Relaxed structures from a DFT study of Rh on Ca's site in CaF2 (Fm-3m)

They can include metastable forms and reference structures, such as a clean host or a free molecule. Learned potentials proposed many of the starting structures, and made any amorphous part.

A periodic cell (Ca19F40Rh, charge -4, atomic moments summing to 0.7 μB), relaxed in r2SCAN with forces of up to 0.15 eV/Å left:
60
Lattice="-2.7192 5.4383 8.1575 8.1575 5.4383 2.7192 -8.1575 5.4383 -2.7192" pbc="T T T"
F -4.046 4.007 -1.341
F -6.474 7.167 -0.908
Ca -5.472 5.417 -0.074
Ca -2.738 2.648 0.032
Ca -0.062 5.433 0.033
Ca -2.764 8.14 -0.016
F -4.146 4.023 1.327
F -1.489 6.707 1.273
F -4.166 6.772 1.322
F 3.955 4.014 1.39
F -1.453 4.053 1.361
F 1.188 4.174 1.44
F 3.894 6.726 1.435
F 1.225 6.796 1.361
F -4.184 9.483 1.374
F -6.887 6.735 1.55
F -1.544 9.324 1.496
F 1.421 9.357 1.543
Ca 2.624 5.346 2.711
Ca -2.807 5.377 2.68
Ca -2.741 10.835 2.706
Ca -0.056 2.685 2.757
Ca -5.507 8.103 2.761
Ca -0.056 8.189 2.819
F -1.479 6.743 3.855
F -9.395 9.288 3.936
F -1.422 4.069 4.017
F -4.167 6.679 3.966
F 1.384 6.724 3.972
F 1.295 4.024 4.143
F 3.994 6.746 4.105
F -6.757 9.449 4.125
F -4.077 9.422 4.077
F -1.435 9.609 4.095
F 1.385 9.582 4.098
F -4.034 12.178 4.076
F 6.643 6.863 4.237
F -1.373 12.225 4.169
Ca 2.565 8.112 5.431
Ca -2.748 13.614 5.445
Ca -0.102 5.579 5.495
F -0.095 8.002 5.533
Ca -0.046 10.744 5.53
Ca -5.381 10.771 5.452
Ca -2.58 7.973 5.56
F -4.496 7.085 6.505
F 4.035 9.423 6.716
F 1.564 6.667 6.835
F -6.678 12.13 6.787
F -4.048 12.195 6.767
F -1.386 12.176 6.84
F -4.077 9.55 6.857
F 1.416 9.535 6.885
F -1.428 9.58 6.94
F 1.298 12.202 6.904
Rh -1.948 5.931 7.39
Ca -0.094 7.937 8.016
Ca 2.711 10.838 8.204
Ca -0.069 13.611 8.203
F 3.875 9.338 9.397

A periodic cell (Ca38F78Rh, charge +1), relaxed in r2SCAN:
117
Lattice="-8.1575 5.4383 8.1575 -8.1575 -8.1575 5.4383 8.1575 5.4383 8.1575" pbc="T T T"
Rh 0 -0.001 0
Ca -2.721 -0.002 2.716
F -1.365 -1.37 3.988
F -1.364 1.364 3.964
F 1.371 1.361 3.989
F -4.088 -4.089 4.079
F -4.075 -1.357 4.057
F -4.069 1.348 4.069
Ca -5.44 -5.439 5.437
Ca -2.717 -2.724 5.429
Ca -5.437 -0.002 5.438
Ca 0.003 0.001 5.419
Ca -2.736 2.722 5.429
Ca 2.729 2.719 5.42
F -6.911 -7.151 6.678
F -1.354 -1.36 6.729
F -1.354 1.37 6.735
F -6.807 -4.178 6.782
F -4.097 -4.089 6.78
F -6.807 -1.368 6.794
F -4.086 -1.374 6.774
F -6.79 1.414 6.794
F -4.077 1.354 6.788
F 1.37 1.357 6.754
F -4.154 4.066 6.79
F -1.39 4.082 6.788
F 1.381 4.077 6.781
F 4.15 4.069 6.78
F -6.921 4.188 7.153
Ca -5.45 -2.726 8.147
Ca -2.724 0.003 8.113
Ca 0.01 2.73 8.131
Ca -8.163 -5.435 8.15
Ca -8.158 0.005 8.162
Ca -5.401 2.673 8.231
Ca 2.729 5.434 8.152
F -1.365 -1.357 9.4
F -9.167 4.198 9.403
F -9.521 -4.084 9.505
F -6.82 -4.101 9.497
F -4.097 -4.07 9.497
F -6.817 -1.404 9.508
F -9.53 -1.334 9.517
F -4.108 -1.343 9.48
F -6.815 1.258 9.522
F -4.066 1.341 9.53
F -9.527 1.434 9.536
F -1.379 1.384 9.464
F 1.353 1.372 9.489
F -3.981 4.088 9.512
F -1.307 4.093 9.5
F 1.411 4.08 9.512
F 4.189 4.079 9.509
F -6.546 3.822 9.775
Ca -2.767 -2.641 10.828
Ca -0.078 0.046 10.821
Ca -8.17 -2.718 10.878
Ca -10.878 0.011 10.883
Ca -5.461 -0.019 10.881
Ca -8.082 2.673 10.93
Ca -2.699 2.738 10.871
Ca 2.719 2.708 10.868
Ca -5.393 5.36 10.923
Ca 0.01 5.437 10.873
F -1.614 -1.103 11.976
F -12.349 -1.36 12.242
F -9.57 -1.361 12.239
F -4.179 -1.369 12.239
F 1.368 1.285 12.214
F -4.094 1.378 12.222
F -1.344 1.461 12.229
F -1.342 4.122 12.243
F 1.37 4.053 12.234
F 1.362 6.803 12.247
F 1.006 -1.48 12.348
F -6.852 -1.375 12.252
F -9.513 1.346 12.262
F -6.781 1.335 12.287
F -4.052 4.062 12.271
F -4.064 6.789 12.254
F -1.34 6.82 12.254
F -6.795 4.076 12.351
Ca -2.759 0.046 13.52
Ca -10.889 -2.715 13.599
Ca -8.169 -0.011 13.621
Ca -5.436 2.716 13.638
Ca -0.001 2.714 13.59
Ca -2.711 5.445 13.604
Ca 0.004 8.154 13.601
F -1.239 -1.469 14.597
F -12.31 -1.351 14.971
F -9.541 -1.358 14.97
F -6.77 -1.363 14.964
F -4.006 -1.347 14.962
F -6.806 1.349 15.016
F -1.37 1.305 14.957
F -9.53 1.361 14.997
F -4.082 1.364 14.963
F -6.805 4.079 15.022
F -4.073 4.092 14.978
F -1.352 4.086 14.958
F -4.062 6.808 14.971
F -1.352 6.896 14.969
F -1.249 9.871 15.073
Ca -10.889 0 16.331
Ca -5.423 -0.003 16.323
Ca -8.163 2.718 16.332
Ca -2.723 2.721 16.314
Ca -5.443 5.443 16.322
Ca -2.719 8.158 16.314
F -4.091 1.371 17.683
F -4.085 4.076 17.694
F -4.072 6.808 17.672
F -9.531 1.358 17.763
F -6.795 1.355 17.788
F -6.794 4.089 17.763
Ca -5.438 2.721 19.035

A periodic cell (Ca38F78Rh, charge +3), relaxed in r2SCAN:
117
Lattice="-8.1575 5.4383 8.1575 -8.1575 -8.1575 5.4383 8.1575 5.4383 8.1575" pbc="T T T"
Rh 0 0 0.001
F -1.164 -1.157 1.164
Ca -2.792 -0.002 2.796
F -1.367 -1.362 3.994
F -1.369 1.382 3.97
F 1.368 1.382 3.968
F -4.065 -4.065 4.082
F -4.089 -1.367 4.088
F -4.094 1.356 4.093
Ca -5.369 -5.363 5.441
Ca -5.451 -0.028 5.44
Ca -0.002 0.002 5.416
Ca -2.723 2.728 5.429
Ca 2.724 2.729 5.429
Ca -2.71 -2.716 5.466
F -7 -6.993 6.599
F -1.358 1.363 6.734
F 1.356 1.364 6.735
F -6.792 -4.16 6.801
F -4.074 -4.07 6.805
F -6.818 -1.36 6.799
F -4.081 -1.359 6.797
F -1.344 -1.361 6.799
F -6.791 1.442 6.795
F -4.075 1.352 6.791
F -4.18 4.072 6.787
F -1.397 4.097 6.793
F 1.395 4.095 6.792
F 4.178 4.071 6.79
F -6.998 4.272 7.001
Ca -2.712 -0.002 8.128
Ca -0.002 2.741 8.113
Ca -8.158 -5.343 8.234
Ca -5.449 -2.691 8.156
Ca -8.158 0.024 8.163
Ca -5.368 2.644 8.157
Ca -2.747 5.436 8.158
Ca 2.745 5.439 8.158
F -6.998 4.28 9.324
F -4.093 -4.075 9.502
F -9.513 -4.037 9.529
F -6.801 -4.036 9.532
F -4.087 -1.353 9.51
F -9.515 -1.296 9.523
F -6.8 -1.296 9.52
F -4.066 1.345 9.513
F -1.36 1.37 9.477
F 1.356 1.371 9.475
F -9.526 1.472 9.538
F -6.791 1.472 9.542
F -4.181 4.068 9.526
F -1.397 4.071 9.5
F 1.394 4.071 9.501
F 4.177 4.067 9.525
F -1.369 -1.358 9.598
Ca -2.793 -2.719 10.803
Ca -0.001 0.077 10.782
Ca -8.158 -2.673 10.9
Ca -10.879 0.01 10.886
Ca -5.436 0.009 10.887
Ca -2.724 2.709 10.868
Ca 2.719 2.708 10.869
Ca -0.002 5.391 10.854
Ca -8.159 2.642 10.973
Ca -5.366 5.438 10.952
F -12.336 -1.349 12.23
F -3.978 -1.349 12.229
F -1.369 1.247 12.213
F 1.367 1.247 12.216
F -4.094 1.373 12.242
F -1.359 4.014 12.235
F 1.356 4.014 12.232
F -6.79 4.077 12.157
F -4.072 4.072 12.245
F -1.358 6.755 12.222
F 1.353 6.756 12.225
F -9.553 -1.352 12.254
F -6.763 -1.352 12.255
F -9.516 1.348 12.279
F -6.8 1.348 12.277
F -4.066 6.793 12.254
F -1.161 -1.562 12.431
Ca -0.001 8.061 13.52
Ca -8.158 -0.022 13.642
Ca -2.791 0.075 13.598
Ca -5.448 2.72 13.627
Ca -0.002 2.694 13.592
Ca -2.71 5.41 13.599
F -1.162 -1.554 14.753
F -12.336 -1.352 14.965
F -9.555 -1.376 14.963
F -6.763 -1.378 14.962
F -3.98 -1.353 14.968
F -1.368 1.276 14.96
F -9.516 1.355 15.019
F -6.802 1.355 15.021
F -4.085 1.367 14.964
F -6.816 4.079 14.956
F -4.079 4.078 14.958
F -1.342 4.079 14.956
F -4.085 6.789 14.95
F -1.367 6.879 14.954
F -1.159 9.712 15.157
Ca -10.883 -0.01 16.326
Ca -5.436 -0.009 16.325
Ca -8.158 2.717 16.339
Ca -2.709 2.747 16.314
Ca -5.449 5.435 16.288
Ca -2.791 8.082 16.314
F -4.066 1.363 17.662
F -4.07 4.085 17.666
F -4.095 6.783 17.673
F -9.527 1.337 17.787
F -6.79 1.336 17.785
F -6.793 4.08 17.761
Ca -5.368 2.721 18.959
F -6.995 3.876 20.59

A periodic cell (Ca38F78Rh, charge -1, atomic moments summing to 2 μB), relaxed in r2SCAN:
117
Lattice="-8.1575 5.4383 8.1575 -8.1575 -8.1575 5.4383 8.1575 5.4383 8.1575" pbc="T T T"
Rh -0.001 0 0
F -1.569 -1.569 1.567
Ca -2.723 -0.017 2.719
F -4.074 -4.071 4.072
F -4.093 -1.358 4.095
F -4.087 1.361 4.083
F -1.363 1.352 4.104
F 1.358 1.351 4.087
F -1.355 -1.359 4.154
Ca -5.434 -5.435 5.42
Ca -2.721 -2.715 5.442
Ca -5.446 0.015 5.445
Ca -0.001 -0.005 5.443
Ca -2.718 2.714 5.438
Ca 2.718 2.717 5.436
F -6.739 4.068 6.737
F -6.736 -6.738 6.808
F -6.793 -4.055 6.795
F -4.071 -4.069 6.805
F -6.796 -1.355 6.8
F -4.084 -1.354 6.803
F -1.366 -1.359 6.822
F -6.808 1.355 6.803
F -4.085 1.359 6.804
F -1.364 1.358 6.809
F 1.356 1.36 6.801
F -4.051 4.075 6.796
F -1.352 4.073 6.796
F 1.35 4.072 6.794
F 4.051 4.074 6.797
Ca -8.156 -5.47 8.13
Ca -5.436 -2.725 8.161
Ca -8.158 -0.013 8.158
Ca -2.723 0.001 8.169
Ca -5.465 2.746 8.156
Ca -0.005 2.719 8.16
Ca 2.71 5.436 8.158
F -9.512 -4.1 9.51
F -6.794 -4.092 9.512
F -4.073 -4.078 9.52
F -9.515 -1.401 9.518
F -6.792 -1.377 9.517
F -4.078 -1.361 9.523
F -1.36 -1.356 9.507
F -9.504 1.276 9.513
F -6.795 1.328 9.517
F -4.082 1.366 9.517
F -1.365 1.37 9.516
F 1.362 1.366 9.499
F -4.072 4.084 9.512
F -1.364 4.084 9.52
F 1.322 4.087 9.519
F 3.999 4.089 9.509
F -6.786 4.016 9.569
Ca -5.465 5.436 10.847
Ca -8.153 -2.736 10.867
Ca -2.693 -2.717 10.907
Ca -10.868 -0.008 10.88
Ca -5.435 -0.004 10.875
Ca 0.014 0.003 10.878
Ca -8.172 2.716 10.876
Ca -2.723 2.722 10.878
Ca 2.71 2.727 10.874
Ca -0.005 5.455 10.886
F -12.157 -1.37 12.244
F -9.48 -1.368 12.234
F -6.794 -1.366 12.233
F -4.086 -1.365 12.241
F -1.372 -1.297 12.185
F -6.793 1.349 12.237
F -4.076 1.353 12.237
F -1.363 1.39 12.236
F 1.346 1.443 12.241
F -6.798 4.075 12.247
F -4.08 4.08 12.231
F -1.365 4.096 12.236
F 1.357 4.12 12.236
F -4.085 6.797 12.234
F -1.364 6.811 12.241
F 1.354 6.819 12.244
F -9.52 1.352 12.254
Ca -10.868 -2.717 13.596
Ca -8.153 -0.001 13.593
Ca -2.693 -0.027 13.598
Ca -5.436 2.718 13.585
Ca 0 2.732 13.596
Ca -2.722 5.443 13.592
Ca -0.002 8.189 13.623
F -6.794 1.361 14.945
F -4.073 1.36 14.949
F -1.35 1.363 14.95
F -6.792 4.077 14.931
F -4.087 6.788 14.949
F -1.422 9.457 14.945
F -12.209 -1.355 14.956
F -9.508 -1.353 14.959
F -6.806 -1.354 14.957
F -4.107 -1.356 14.958
F -1.419 -1.349 15.016
F -9.514 1.358 14.952
F -4.074 4.072 14.95
F -1.362 4.074 14.953
F -1.365 6.774 14.958
Ca -10.876 0.001 16.318
Ca -5.44 0.005 16.315
Ca -8.157 2.724 16.31
Ca -2.712 2.704 16.309
Ca -5.437 5.434 16.312
Ca -2.725 8.154 16.334
F -6.794 1.367 17.65
F -6.803 4.077 17.599
F -9.516 1.367 17.666
F -4.071 1.358 17.67
F -4.065 4.077 17.659
F -4.084 6.79 17.682
Ca -5.435 2.735 19.034
F -6.59 4.287 20.187

A periodic cell (Ca38F78Rh, charge -3), relaxed in r2SCAN:
117
Lattice="-8.1575 5.4383 8.1575 -8.1575 -8.1575 5.4383 8.1575 5.4383 8.1575" pbc="T T T"
F -1.568 -1.571 1.477
F 0.21 0.173 2.378
Ca -2.641 -0.025 2.708
F -4.068 -4.07 4.065
F -4.089 -1.364 4.089
F -4.091 1.354 4.068
F -1.384 -1.384 4.168
F -1.383 1.341 4.234
F 1.432 1.416 4.184
Ca -2.729 -2.725 5.441
Ca -5.438 0.003 5.426
Ca 0.02 0.016 5.42
Ca -2.713 2.713 5.428
Ca 2.731 2.724 5.446
Ca -5.471 -5.475 5.501
Rh -7.306 -7.333 5.948
F -6.669 3.905 6.648
F -4.055 -4.055 6.823
F -6.77 -4.009 6.83
F -6.789 -1.36 6.789
F -4.082 -1.354 6.801
F -1.364 -1.358 6.809
F -6.811 1.292 6.778
F -4.071 1.344 6.782
F -4.012 4.078 6.778
F -1.348 4.071 6.802
F 1.33 4.06 6.803
F 4.018 4.085 6.812
F -1.359 1.361 6.86
F 1.365 1.361 6.851
Ca -8.149 -5.602 8.044
Ca -8.178 -0.041 8.139
Ca -5.437 2.73 8.134
Ca -5.442 -2.737 8.169
Ca -2.715 -0.003 8.164
Ca -0.01 2.705 8.178
Ca 2.675 5.431 8.15
F -9.529 -4.103 9.501
F -6.789 -4.093 9.528
F -4.069 -4.069 9.531
F -9.533 -1.408 9.509
F -6.807 -1.431 9.512
F -4.084 -1.357 9.511
F -1.356 -1.361 9.475
F -6.843 1.185 9.464
F -9.532 1.272 9.488
F -4.079 1.347 9.503
F -1.373 1.36 9.542
F 1.348 1.354 9.54
F -3.943 4.097 9.474
F -1.32 4.087 9.519
F 1.333 4.072 9.53
F 3.997 4.075 9.507
F -6.373 3.564 9.903
Ca -8.171 -2.767 10.847
Ca -5.574 5.452 10.771
Ca -2.7 -2.722 10.916
Ca -10.874 0 10.863
Ca -5.473 0.005 10.857
Ca -0.029 -0.021 10.945
Ca -2.747 2.744 10.866
Ca 2.722 2.722 10.881
Ca -8.175 2.806 10.864
Ca -0.01 5.45 10.88
F -1.541 -1.225 12.104
F -12.197 -1.351 12.217
F -9.509 -1.364 12.213
F -6.843 -1.376 12.217
F -4.17 -1.369 12.215
F -6.814 1.342 12.222
F -9.531 1.353 12.228
F -4.103 1.361 12.216
F -1.371 1.438 12.223
F 1.364 1.403 12.231
F -4.081 4.078 12.234
F -1.362 4.107 12.23
F 1.357 4.102 12.227
F -4.057 6.814 12.245
F -1.354 6.808 12.23
F 1.355 6.803 12.226
F -6.809 4.05 12.407
Ca -10.881 -2.696 13.594
Ca -8.171 0.009 13.564
Ca -2.732 0.003 13.574
Ca -5.441 2.717 13.582
Ca 0.013 2.71 13.603
Ca -2.744 5.44 13.575
Ca -0.011 8.186 13.622
F -1.498 9.382 14.82
F -6.869 -1.355 14.943
F -4.259 -1.381 14.911
F -9.512 1.361 14.934
F -6.808 1.353 14.924
F -1.36 1.468 14.916
F -1.381 4.087 14.934
F -1.368 6.743 14.94
F -12.147 -1.318 14.982
F -9.505 -1.345 14.95
F -4.101 1.366 14.95
F -6.787 4.077 15.013
F -4.084 4.076 14.96
F -4.091 6.78 14.962
F -1.836 -1.006 15.276
Ca -10.874 0.006 16.327
Ca -5.442 -0.012 16.299
Ca -8.153 2.729 16.307
Ca -2.717 2.683 16.303
Ca -5.45 5.424 16.339
Ca -2.711 8.167 16.298
F -9.51 1.377 17.62
F -6.807 1.364 17.606
F -4.095 1.349 17.671
F -6.806 4.076 17.686
F -4.082 4.063 17.669
F -4.098 6.787 17.676
Ca -5.462 2.691 19.081
F -6.741 4.13 20.301

A periodic cell (Ca38F78Rh, charge -2, atomic moments summing to 1.1 μB), relaxed in r2SCAN:
117
Lattice="-8.1575 5.4383 8.1575 -8.1575 -8.1575 5.4383 8.1575 5.4383 8.1575" pbc="T T T"
F -1.485 -1.502 1.472
Ca -2.671 -0.004 2.674
F -4.056 -4.07 4.089
F -4.067 -1.353 4.085
F -1.337 -1.354 4.115
F -1.342 1.348 4.136
F 1.366 1.349 4.134
F -4.061 1.359 4.074
Ca -2.693 -2.705 5.426
Ca -5.426 0.017 5.438
Ca -2.703 2.717 5.439
Ca 2.728 2.719 5.439
Ca -5.414 -5.426 5.48
Ca 0.013 -0.003 5.45
F -6.548 3.849 6.677
F -4.048 -4.059 6.811
F -6.786 -4.02 6.803
F -6.775 -1.362 6.799
F -4.066 -1.356 6.793
F -1.349 -1.359 6.795
F -6.788 1.293 6.806
F -4.055 1.351 6.801
F -1.345 1.359 6.827
F 1.373 1.361 6.829
F -3.986 4.075 6.812
F -1.323 4.067 6.805
F 1.345 4.068 6.804
F 4.009 4.079 6.811
F -6.644 -6.659 6.921
Ca -8.145 -5.479 8.119
Ca -5.425 -2.725 8.163
Ca -8.144 -0.015 8.153
Ca -2.709 0 8.161
Ca -5.41 2.705 8.199
Ca 0.011 2.711 8.18
Ca -2.69 5.432 8.157
Ca 2.713 5.433 8.156
F -1.373 -1.331 9.44
F -9.505 -4.094 9.519
F -6.786 -4.092 9.519
F -4.074 -4.081 9.517
F -9.504 -1.395 9.526
F -6.785 -1.395 9.52
F -4.077 -1.361 9.511
F -9.505 1.284 9.518
F -6.784 1.284 9.517
F -4.051 1.345 9.539
F -1.351 1.368 9.53
F 1.373 1.367 9.526
F -3.997 4.075 9.527
F -1.325 4.084 9.531
F 1.347 4.084 9.531
F 4.023 4.076 9.522
F -6.644 3.936 9.627
Ca -8.143 2.751 10.824
Ca -5.463 5.434 10.834
Ca -8.145 -2.743 10.871
Ca -2.666 -2.718 10.878
Ca -10.862 -0.014 10.891
Ca -5.428 -0.013 10.887
Ca 0.01 -0.048 10.885
Ca -2.699 2.723 10.897
Ca 2.722 2.724 10.895
Ca 0.01 5.462 10.886
F -1.58 -1.133 12.127
F -9.479 -1.366 12.234
F -6.814 -1.365 12.234
F -4.142 -1.366 12.246
F -9.504 1.363 12.225
F -6.783 1.362 12.225
F -4.078 1.366 12.25
F -4.065 4.084 12.243
F -1.349 4.119 12.243
F 1.371 4.119 12.237
F -4.073 6.799 12.236
F -1.353 6.808 12.236
F 1.372 6.808 12.235
F -12.151 -1.369 12.251
F -1.342 1.437 12.253
F 1.367 1.44 12.255
F -6.796 4.085 12.275
Ca -8.147 0.018 13.581
Ca -2.721 0.013 13.641
Ca -5.438 2.733 13.585
Ca 0.012 2.735 13.6
Ca -2.711 5.456 13.601
Ca 0.009 8.214 13.598
F -1.588 9.29 14.835
F -9.504 1.364 14.923
F -6.788 1.364 14.924
F -12.161 -1.365 14.954
F -9.487 -1.35 14.953
F -4.133 -1.365 14.952
F -6.808 -1.35 14.951
F -4.085 1.379 14.971
F -1.348 1.421 14.964
F -6.784 4.08 14.95
F -4.066 4.083 14.958
F -1.356 4.076 14.959
F -1.345 6.733 14.967
F -4.078 6.792 14.961
F -1.491 -1.219 15.079
Ca -10.867 -0.005 16.311
Ca -5.424 -0.006 16.311
Ca -2.708 2.713 16.325
Ca -5.422 5.438 16.321
Ca -8.145 2.721 16.352
Ca -2.722 8.144 16.359
F -9.534 1.342 17.585
F -6.759 1.34 17.582
F -6.761 4.107 17.595
F -4.061 1.355 17.681
F -4.054 4.076 17.672
F -4.081 6.783 17.703
Ca -5.467 2.718 19.037
F -6.552 4.311 20.274
Rh -8.144 2.716 20.501

A periodic cell (Ca38F78Rh, atomic moments summing to 3 μB), relaxed in r2SCAN:
117
Lattice="-8.1575 5.4383 8.1575 -8.1575 -8.1575 5.4383 8.1575 5.4383 8.1575" pbc="T T T"
Rh 0 -0.002 0.001
F -1.341 -1.346 1.345
Ca -2.709 -0.002 2.713
F -4.081 -4.081 4.08
F -4.076 -1.358 4.077
F -1.358 -1.36 4.076
F -4.076 1.358 4.077
F -1.358 1.359 4.076
F 1.36 1.358 4.075
Ca -5.448 -5.447 5.438
Ca -2.72 -2.72 5.438
Ca -5.438 0.001 5.438
Ca 0.001 0 5.437
Ca -2.72 2.719 5.438
Ca 2.72 2.719 5.438
F -6.815 -6.811 6.784
F -6.799 -4.082 6.797
F -4.082 -4.082 6.796
F -6.798 -1.36 6.798
F -4.079 -1.36 6.798
F -1.36 -1.359 6.798
F -6.799 1.362 6.798
F -4.081 1.362 6.799
F -1.36 1.359 6.797
F 1.36 1.359 6.797
F -6.815 4.093 6.81
F -4.083 4.08 6.797
F -1.36 4.078 6.797
F 1.361 4.079 6.798
F 4.082 4.078 6.8
Ca -8.157 -5.447 8.149
Ca -5.438 -2.72 8.158
Ca -8.157 0.001 8.158
Ca -2.72 0 8.159
Ca -5.447 2.727 8.155
Ca 0 2.719 8.158
Ca -2.721 5.438 8.157
Ca 2.721 5.438 8.158
F -9.516 -4.082 9.514
F -6.799 -4.082 9.514
F -4.077 -4.077 9.519
F -9.517 -1.36 9.517
F -6.797 -1.36 9.517
F -4.077 -1.361 9.52
F -1.36 -1.36 9.522
F -9.516 1.361 9.517
F -6.798 1.363 9.516
F -4.082 1.362 9.515
F -1.359 1.358 9.519
F 1.359 1.358 9.519
F -6.813 4.094 9.5
F -4.082 4.079 9.515
F -1.36 4.079 9.517
F 1.361 4.079 9.517
F 4.084 4.079 9.517
Ca -8.157 -2.72 10.876
Ca -2.714 -2.72 10.886
Ca -10.878 0 10.877
Ca -5.437 0 10.877
Ca 0.001 -0.004 10.882
Ca -8.158 2.724 10.87
Ca -2.72 2.719 10.876
Ca 2.72 2.719 10.877
Ca -5.443 5.439 10.867
Ca 0 5.439 10.877
F -12.241 -1.36 12.236
F -9.518 -1.36 12.236
F -6.797 -1.36 12.236
F -4.075 -1.359 12.238
F -9.516 1.361 12.234
F -6.799 1.361 12.234
F -4.076 1.357 12.238
F -1.359 1.357 12.237
F 1.359 1.357 12.236
F -6.797 4.079 12.231
F -4.08 4.08 12.233
F -1.36 4.079 12.236
F 1.36 4.079 12.236
F -4.08 6.797 12.234
F -1.358 6.801 12.239
F 1.358 6.801 12.239
F -1.343 -1.376 12.253
Ca -8.157 0.001 13.595
Ca -2.71 -0.008 13.598
Ca -5.438 2.719 13.594
Ca 0 2.719 13.596
Ca -2.719 5.439 13.596
Ca 0 8.166 13.604
F -1.342 -1.374 14.943
F -12.239 -1.359 14.954
F -9.518 -1.359 14.955
F -6.797 -1.359 14.956
F -4.074 -1.361 14.956
F -9.517 1.36 14.956
F -6.797 1.36 14.956
F -4.076 1.357 14.954
F -1.358 1.357 14.955
F -6.798 4.079 14.955
F -4.079 4.079 14.955
F -1.36 4.079 14.955
F -4.076 6.801 14.957
F -1.359 6.801 14.956
F -1.343 9.53 14.969
Ca -10.877 0 16.315
Ca -5.437 0 16.315
Ca -8.158 2.72 16.316
Ca -2.719 2.718 16.315
Ca -5.438 5.439 16.315
Ca -2.709 8.166 16.316
F -9.517 1.361 17.678
F -6.799 1.36 17.677
F -4.081 1.361 17.677
F -6.799 4.08 17.677
F -4.081 4.077 17.676
F -4.076 6.801 17.673
Ca -5.448 2.721 19.04
F -6.816 4.065 20.409

A periodic cell (Ca38F78Rh, charge +2, atomic moments summing to 1 μB), relaxed in r2SCAN with forces of up to 0.14 eV/Å left:
117
Lattice="-8.1575 5.4383 8.1575 -8.1575 -8.1575 5.4383 8.1575 5.4383 8.1575" pbc="T T T"
Rh -0.002 -0.003 0.001
F -1.395 -1.396 1.405
Ca -2.764 -0.053 2.769
F -1.369 1.369 3.974
F 1.371 1.372 3.961
F -4.068 -4.068 4.069
F -4.095 -1.375 4.098
F -1.373 -1.367 4.112
F -4.09 1.348 4.089
Ca -5.392 -5.391 5.383
Ca -5.446 -0.013 5.443
Ca -0.007 0 5.418
Ca -2.728 2.722 5.421
Ca 2.732 2.729 5.435
Ca -2.722 -2.725 5.477
F -6.966 -6.953 6.501
F -1.366 1.359 6.743
F 1.357 1.366 6.732
F -6.793 -4.154 6.794
F -4.083 -4.077 6.805
F -6.811 -1.357 6.799
F -4.081 -1.353 6.808
F -1.349 -1.361 6.84
F -4.083 1.36 6.803
F -6.798 1.453 6.801
F -4.172 4.072 6.781
F -1.392 4.088 6.786
F 1.396 4.088 6.791
F 4.176 4.071 6.795
F -6.957 4.369 6.965
Ca -0.005 2.732 8.119
Ca -8.154 -5.383 8.203
Ca -5.444 -2.701 8.154
Ca -8.157 0.01 8.165
Ca -2.711 0.002 8.151
Ca -5.396 2.675 8.158
Ca 2.738 5.438 8.162
F -7.087 4.247 9.357
F -9.505 -4.069 9.513
F -6.794 -4.061 9.516
F -4.078 -4.071 9.51
F -9.506 -1.356 9.52
F -4.078 -1.358 9.524
F -6.792 -1.311 9.52
F -9.516 1.35 9.53
F -4.073 1.361 9.512
F -1.349 1.367 9.49
F 1.37 1.373 9.47
F -6.796 1.464 9.538
F -4.185 4.073 9.516
F -1.409 4.072 9.502
F 1.343 4.08 9.503
F 4.063 4.077 9.523
F -1.36 -1.356 9.609
Ca -2.764 -2.714 10.836
Ca 0.058 0.046 10.812
Ca -8.144 -2.699 10.89
Ca -10.864 -0.002 10.884
Ca -5.439 0.015 10.88
Ca -8.214 2.675 10.938
Ca -2.718 2.704 10.873
Ca 2.708 2.722 10.869
Ca -5.393 5.433 10.918
Ca -0.013 5.418 10.863
F -6.797 4.076 12.144
F -12.221 -1.358 12.229
F -9.499 -1.361 12.249
F -3.971 -1.353 12.236
F -1.36 1.255 12.215
F -4.083 1.359 12.241
F 1.358 1.369 12.223
F -1.365 4.03 12.233
F -4.079 4.078 12.229
F 1.349 4.075 12.233
F -4.078 6.791 12.242
F -1.363 6.781 12.236
F 1.348 6.79 12.24
F -6.748 -1.353 12.25
F -9.526 1.347 12.283
F -6.808 1.353 12.263
F -1.068 -1.526 12.396
Ca -10.894 -2.717 13.591
Ca -8.152 -0.013 13.634
Ca -2.763 0.044 13.595
Ca -5.445 2.718 13.602
Ca 0.001 2.712 13.587
Ca -2.712 5.421 13.598
Ca -0.004 8.103 13.551
F -1.2 -1.647 14.788
F -4.073 1.36 14.95
F -6.808 4.081 14.912
F -4.075 4.073 14.945
F -4.074 6.797 14.948
F -12.334 -1.351 14.957
F -9.553 -1.369 14.962
F -6.764 -1.369 14.967
F -3.984 -1.353 14.972
F -1.358 1.267 14.951
F -9.513 1.354 15.021
F -6.791 1.361 15.01
F -1.346 4.076 14.955
F -1.365 6.873 14.959
F -1.192 9.673 15.249
Ca -10.889 -0.01 16.317
Ca -5.428 -0.002 16.331
Ca -8.15 2.721 16.335
Ca -2.711 2.732 16.31
Ca -5.435 5.445 16.275
Ca -2.762 8.112 16.369
F -6.784 4.086 17.641
F -4.067 1.372 17.664
F -4.062 4.095 17.655
F -4.089 6.788 17.683
F -9.527 1.348 17.791
F -6.788 1.351 17.779
Ca -5.392 2.773 18.983
F -6.762 4.116 20.349
